Q: What does r2SCAN give for SrNbWO₆ [P2₁/c]?
A: The ρ is 6.54 g/cm³, the energy above the convex hull of competing phases is 46 meV/atom and the cohesion energy is 6.53 eV/atom.

Q: What does r2SCAN give for Ru2O5 [Pbam]?
A: The formation energy is -1.0 eV/atom.

Task: estimate the r²SCAN+U result for Li₂FeVO₄ [I4̄m2].
Answer: largest atomic magnetic moment 3.92 μ_B, saturation magnetization 0.00 T and E(lowest non-FM order) − E(FM) -140 meV per magnetic atom

Task: estimate the r2SCAN result for Fe₂SBr₂ [Fmm2].
Answer: calculated minimum vertical gap between the valence and conduction bands 1.09 eV

Q: What does r2SCAN give for MoMn₃C₂ [P3̄m1]?
A: The calculated band gap is 0.0 eV.

Q: What does HSE06 give for CuZnAuS₂ [R3m]?
A: The calculated minimum vertical gap between the valence and conduction bands is 0.86 eV.

In experiments on LaAlO3 (R-3c), the volume is 10.85 Å³/atom (diffraction).
Task: estimate the r2SCAN result for rhombohedral LaAlO₃ [R3̄c].
Answer: atomic volume 11 Å3/atom

Task: estimate the r2SCAN result for Cr₅C₂Se [Cmmm] (remark: the magnetic order is undecided).
Answer: net magnetization 0.2 μB per atom

Q: What does r2SCAN give for Sr₂Cu₂IrO₅ [Pnnm]?
A: The net magnetization is 0.0 μB per atom.

Q: What does HSE06 give for CuCd₂AlSe₄ [I4̄2m]?
A: The calculated minimum vertical gap between the valence and conduction bands is 1.76 eV.

Task: estimate the r²SCAN+rVV10 result for Zn₂BeTe₃ [P3₁].
Answer: net magnetization 0.0 μB per atom

As measured, Ca2SiO4 (β, larnite, P21/c) has a density of 3.338 g/cm³ (X-ray density).
Q: What does r2SCAN give for Ca₂SiO₄ [Pc]?
A: The ρ is 2.92 g/cm³, the energy above the convex hull of competing phases is 297 meV/atom and the cohesion energy is 5.92 eV/atom.